compound & symmetry & case & lab value & theory & calculated band gap [eV] \\
\hline
orthorhombic lanthanum silver silicide (LaAg$_2$Si$_2$) & Fmmm & - & - & MS0 & 0.00 \\
monoclinic Ti$_4$CN$_2$O & P2/m & - & - & HSE06 & 0.00 \\
tetragonal Ta$_2$Mo$_5$ intermetallic & I4/mmm & - & - & PBEsol & 0.00 \\
RbP3 & I4/mcm & - & - & M06-SX & 2.09 \\
CdTlN3O6 & R3 & - & - & HSE06 & 3.85 \\
Pt4Pd3Al & I4/mmm & - & - & BEEF-vdW & 0.00 \\
orthorhombic La$_2$Ni$_2$Ga intermetallic & Immm & - & - & HSE06 & 0.00 \\
cubic SrCl$_2$ & - & +2.4% biaxial strain in the (111) plane & unstrained SrCl2 (Fm-3m): band gap = 7.5 eV & HSE06 & 6.40 \\
r-BN & R3m & +3% uniaxial strain along [11-20] & unstrained BN (3-layer polytype, R3m): optical gap = 5.95 eV (8 K, micro-photoluminescence) & HSE06 & 5.23 \\
CsKTe & R-3m & - & - & TASK & 4.45 \\
rhombohedral magnesium indium hafnium oxide (MgIn$_2$HfO$_6$) & R3 & -4.5% uniaxial strain along [11-20] & - & HSE06 & 4.23 \\
monoclinic ZnCdMg$_2$Se$_2$S$_2$ & Cm & - & - & PBEsol & 1.67 \\